MgCdSn2O4 [Cmmm, No. 65] was studied in EV93, where its DOS within ~0.2 eV of EF equals 0.164 states/eV per atom.
Within DFT-r2SCAN, Mn [Im-3m, No. 229] (under 10 GPa) is found to have a DOS within ~0.2 eV of EF of 1.734 states/eV per atom, a mean Fermi velocity ⟨vF⟩ of 2.602 10⁵ m/s, a degree of spin polarisation around EF of 78.09 % and a largest atomic spin magnetic moment of 1.260 Bohr magnetons. In experiments on Mn (I-43m) at ambient pressure, the ordered moment is 1.7 μB (for Mn).
CaMn2Sb2 [P-3m1, No. 164] (+3% biaxial (0001) strain at constant perpendicular cell length) was studied in LDA (VWN) (remark: not the ground state), where its DOS within ~0.2 eV of EF equals 1.347 states/eV per atom, its degree of spin polarisation around EF equals -47.02 % and its largest atomic spin magnetic moment equals 3.130 Bohr magnetons. Measurements on unstrained CaMn2Sb2 (P-3m1) find an ordered moment of 3.46 μB (for Mn, neutron diffraction).
PbHgZnTe3 [I4mm, No. 107] (under 2 GPa) was studied in OFR2, where its DOS within ~0.2 eV of EF equals 0.479 states/eV per atom.
Within DFT-r2SCAN, CoNi4Al5 [P3m1, No. 156] (under 2 GPa) is found to have a DOS within ~0.2 eV of EF of 0.568 states/eV per atom, a degree of spin polarisation around EF of -26.33 % and a largest atomic spin magnetic moment of 1.550 Bohr magnetons.
RuCo3Al4 [P4/mmm, No. 123] was studied in MS-B86bl, where its DOS within ~0.2 eV of EF equals 0.301 states/eV per atom.
HfSTe [R-3m] (at 8 GPa) was studied in SCAN+rVV10, where its DOS within ~0.2 eV of EF equals 0.248 states/eV per atom.
Within MN12-SX, ScPtAg2 [P4/mmm, No. 123] is found to have a DOS within ~0.2 eV of EF of 0.450 states/eV per atom and a mean Fermi velocity ⟨vF⟩ of 6.541 10⁵ m/s.
FeCo2Ga [Fm-3m] (+1.6% biaxial strain in the (001) plane) was studied in r2SCAN+rVV10, where its DOS within ~0.2 eV of EF equals 0.426 states/eV per atom, its mean Fermi velocity ⟨vF⟩ equals 4.651 10⁵ m/s, its degree of spin polarisation around EF equals -13.44 % and its largest atomic spin magnetic moment equals 2.927 Bohr magnetons.
ZrRh4Ga3 [R-3m, No. 166] ((0001) in-plane biaxial strain of +2%) was studied in vdW-DF-cx, where its DOS within ~0.2 eV of EF equals 0.612 states/eV per atom.
Within DFT-PBEsol, In4AlN3As2 [Cm, No. 8] is found to have a DOS within ~0.2 eV of EF of 0.091 states/eV per atom.
Within SCAN+rVV10, YCuNiGe2 [I-4m2, No. 119] is found to have a DOS within ~0.2 eV of EF of 0.352 states/eV per atom.
TiRuRhAl [F-43m, No. 216] was studied in LDA (VWN), where its DOS within ~0.2 eV of EF equals 0.075 states/eV per atom.
GeSi8C [R3m, No. 160] (under uniaxial strain of -4.5% in the [11-20] direction, other dimensions fixed) was studied in DFT-PBEsol, where its DOS within ~0.2 eV of EF equals 0.115 states/eV per atom, its strain energy Es equals 19.97 meV per atom and its uniaxial stress σ (positive in tension) equals -7.992 GPa.
Within GAM, V5Te4 [I4/m, No. 87] (sheared by +2.25% between the [001] and [110] axes) is found to have a DOS within ~0.2 eV of EF of 0.729 states/eV per atom, a degree of spin polarisation around EF of -6.67 % and a largest atomic spin magnetic moment of 0.133 Bohr magnetons.
Within TM, Na2Hg2CaBi2 [R-3m] (-1% biaxial strain in the (0001) plane) is found to have a DOS within ~0.2 eV of EF of 0.376 states/eV per atom.
Within DFT-PBEsol, Ta4Mo3 [C2/m, No. 12] ((001) in-plane biaxial strain of -1%) is found to have a DOS within ~0.2 eV of EF of 0.682 states/eV per atom, a strain energy Es of 4.292 meV per atom and a half-trace of the in-plane stress tensor (compression negative) of -3.932 GPa.
Within DFT-PBEsol, CoNiSi2 [Pmc21] (+1% biaxial strain in the (001) plane) is found to have a DOS within ~0.2 eV of EF of 0.337 states/eV per atom, a strain energy Es of 2.154 meV per atom and a half-trace of the in-plane stress tensor (compression negative) of 2.861 GPa.
Within DFT-PBEsol, NbIr2Al [Fm-3m] is found to have a DOS within ~0.2 eV of EF of 1.434 states/eV per atom and a mean Fermi velocity ⟨vF⟩ of 2.305 10⁵ m/s.
Ga2AlP2As [I4/mmm, No. 139] (lattice fixed to that of In2AlP2As) was studied in BEEF-vdW, where its DOS within ~0.2 eV of EF equals 0.614 states/eV per atom.
Au6NiBi [P4/mmm, No. 123] (lattice fixed to that of Pd6NiBi) was studied in HSE03, where its DOS within ~0.2 eV of EF equals 0.264 states/eV per atom.
Within DFT-r2SCAN, MgTi3Ru4 [R-3m, No. 166] ((0001) in-plane biaxial strain of +2%) is found to have a DOS within ~0.2 eV of EF of 0.588 states/eV per atom, a strain energy Es of 10.05 meV per atom and a half-trace of the in-plane stress tensor (compression negative) of 5.658 GPa.
Zr5N4 [R-3m, No. 166] (under 15 GPa) was studied in DFT-r2SCAN, where its DOS within ~0.2 eV of EF equals 0.408 states/eV per atom.
Ti3MoRu3Co [P4mm] was studied in DFT-r2SCAN, where its DOS within ~0.2 eV of EF equals 0.403 states/eV per atom, its degree of spin polarisation around EF equals 17.98 % and its largest atomic spin magnetic moment equals 1.764 Bohr magnetons.
Within DFT-PBEsol, SrNi2Sb2 [I4/mmm, No. 139] is found to have a DOS within ~0.2 eV of EF of 0.490 states/eV per atom.
Within HISS, ScAuPd4 [F-43m, No. 216] is found to have a DOS within ~0.2 eV of EF of 0.421 states/eV per atom.
Within DFT-PBEsol, NbV2C [Cmcm, No. 63] is found to have a DOS within ~0.2 eV of EF of 0.524 states/eV per atom.
Au3BiSe4 [I-42m, No. 121] (lattice fixed to that of Ag3BiSe4) was studied in DFT (LDA), where its DOS within ~0.2 eV of EF equals 0.662 states/eV per atom.
Within DFT (LDA), Ti3Te4 [C2/m] (at 4.5 GPa) is found to have a DOS within ~0.2 eV of EF of 0.822 states/eV per atom.
ScAl2 [P6/mmm, No. 191] was studied in TM, where its DOS within ~0.2 eV of EF equals 0.380 states/eV per atom and its mean Fermi velocity ⟨vF⟩ equals 5.530 10⁵ m/s.
Within PBEsol+SOC, MgNdNi2P2 [P-3m1, No. 164] is found to have a DOS within ~0.2 eV of EF of 1.032 states/eV per atom, a largest atomic spin magnetic moment of 2.895 Bohr magnetons and a largest magnitude of the atomic orbital moment μL of 1.979 Bohr magnetons.
Within DFT-r2SCAN, In4Se3 [R-3m, No. 166] (lattice fixed to that of Bi4Se3) is found to have a DOS within ~0.2 eV of EF of 0.323 states/eV per atom.